[DFT (r2SCAN)] ordered Hf0.5Zr0.5N(100) slab in Pmmn, 4.7 Å slab: E_vac − EF = 3.77 eV
[PET-OMat-S (machine-learned potential)] Ba2ZrTiO6 in Fm-3m, neutral vacancy on the zirconium sublattice, 40-atom cell, μi = μi(pure element): defect formation energy = 14.65 eV
[DFT (PBEsol)] MgV2O6 (magnesium metavanadate) in C2/m, (010) slab, 3.5 Å slab: conduction band minimum below the vacuum level = 4.94 eV
[PET-MAD-S 1.6 (machine-learned potential)] Mo (molybdenum) in Im-3m, (111) slab, 7.2 Å slab: γ_surf = 3.36 J/m2; vs experimental value: Mo (bcc, Im-3m): mean surface energy = 2.2 J/m²
[DFT (r2SCAN)] CrO3 (chromium trioxide) in Ama2, neutral vacancy on the oxygen sublattice (site 1 of 3), simulation box of 32 atoms: net μ_spin per cell = 2 μ_B, maximum spin magnetic moment on a single atom = 0.859 μ_B
[DFT (PBEsol)] Li2ClF in P4/mmm (remark: doubtful: it includes the strain energy of another functional's geometry): formation energy = -2.25 eV atom⁻¹
[DFT (r2SCAN)] Ti5Ge3 in P6_3/mcm, neutral vacancy on the titanium sublattice (8-fold site), 32-atom supercell, Ge-rich conditions: defect formation energy = 1.21 eV
[DFT (PBE)] CoNiSi4 in Pmmn: mean density of states in a window of roughly ±0.4 eV centred on EF = 0.203 states/eV per atom
[revPBE] Ge2BiSbTe5 in Cm (remark: doubtful: it includes the strain energy of another functional's geometry): excess enthalpy over a mechanical mixture of Cm Ge2Sb2Te5 and Cm Ge2Bi2Te5 = 2.622 meV per atom
[DFT (r2SCAN)] Mg2ZnIn in Imm2: volume = 20.9 Å3/atom
[DFT (PBE)] In2Ga2SSe3 in P3m1, Pd substituting for In (next to 1 Ga and 3 Se), 1 in 8 (remark: doubtful: it includes the strain energy of another functional's geometry): ΔE_sub = 1.72 eV
[PET-OMat-S (machine-learned potential)] Ga5AlP3Sb3 in P3m1: polycrystalline shear modulus in the Voigt-Reuss-Hill approximation = 31.26 GPa, E_Hill = 79.04 GPa, C11 = 99.35 GPa, C12 = 37.38 GPa, C13 = 27.90 GPa, C33 = 118.4 GPa
[DFT (PBEsol)] Mg2Hg2ZnTe5 in Cm, (010) surface, 6.8 Å film: ionization potential (IP) = 5.26 eV
[PBEsol+D3] BiSbSTe2 in R3m, two-dimensional crystal, 2-layer (remark: doubtful): conduction band minimum below the vacuum level = 4.45 eV
[PET-OMat-S (machine-learned potential)] NbCr2Ga in Ama2: volume = 14.0 Å3/atom
[DFT-LDA] ordered Ga0.5Al0.5N(11-20) slab in R-3m, 8.9 Å slab (remark: doubtful: it includes the strain energy of another functional's geometry): γ_surf = 2.60 J/m2
[PET-MAD-S 1.6 (machine-learned potential)] BiSb3Te6 in Cm, neutral tellurium antisite on the antimony site (site 2 of 3), 30-atom cell, μi = μi(pure element) (remark: doubtful: it includes the strain energy of another functional's geometry): defect formation energy = 0.90 eV
[DFT (PBEsol)] wurtzite HgSe in P63mc, (10-10) surface, 3.8 Å film: mean distance to the closest neighbouring atom = 2.584 Å, slab thickness between the outermost nuclei = 1.916 Å, minimum interatomic distance = 2.584 Å
[r2SCAN+rVV10] TiAl (titanium aluminide) in P4/nmm, (100) slab, 9.8 Å slab: E_vac − EF = 3.54 eV
[DFT (r2SCAN)] zinc-blende CdSe in F-43m, (110) surface, 12.9 Å film: ionization potential (IP) = 5.96 eV; vs experimental value: CdSe (phase not stated): ionisation energy = 6.62 eV (single crystal, (110) face, 1x1 surface)
[SevenNet-0 (machine-learned potential)] In3PAs2 in Imm2 (remark: without LO-TO splitting): highest-frequency Γ mode without LO–TO splitting = 287 cm⁻¹
[RPBE] IrO2 in Pa-3, Nb substituting for Ir, 1 in 8 (remark: doubtful: it includes the strain energy of another functional's geometry): ΔE_sub = -5.58 eV
[PET-OMAD-S (machine-learned potential)] TiTaSi2 in P-6m2: wavenumber of the lowest-lying optical phonon at the Brillouin zone centre (negative if imaginary) = 145.4 cm⁻¹
[DFT (PBE)] CoAgAl(11-20) slab in P3m1, 5.6 Å slab: net spin moment = 0.46 Bohr magnetons per atom
[HSE06@PBE] ordered Mg0.5Zn0.5O(010) slab in Pmc2_1, 16.8 Å slab: theoretical min. direct gap = 3.451 eV; vs experimental value: Mg0.5Zn0.5O (alloy, P63mc): band gap = 4.5 eV (film)
[HSE06@PBE] Hf2ZrSe6 in C2/m, sheet, 2 layers: conduction band minimum below the vacuum level = 4.74 eV
[DFT (PBE)] BaCu2B2O6 in I4/mcm (remark: not the ground state): formation energy = -1.92 eV atom⁻¹
[DFT (r2SCAN)] ordered Zr0.75Ti0.25Si in Pm: mean density of states in a window of roughly ±0.4 eV centred on EF = 0.319 states/eV per atom
[rVV10] AlBP2 in C2/m: mean density of states in a window of roughly ±0.4 eV centred on EF = 0.050 states/eV per atom
[DFT (PBE)] In2Ga2AlAs5(11-20) slab in R3m, 4.2 Å slab: conduction band minimum below the vacuum level = 3.64 eV
[DFT (PBEsol)] Ta4N4SeS3 in I4mm, neutral vacancy on the nitrogen sublattice, 24-atom cell, μi = μi(pure element): defect formation energy = 1.25 eV
[DFT (PBEsol)] chalcopyrite silver aluminum sulfide in I-42d: cell parameter a = 5.628 Å, c-axis lattice parameter = 10.44 Å; vs experimental value: a = 5.707, c = 10.28 Å (chalcopyrite, 298 K)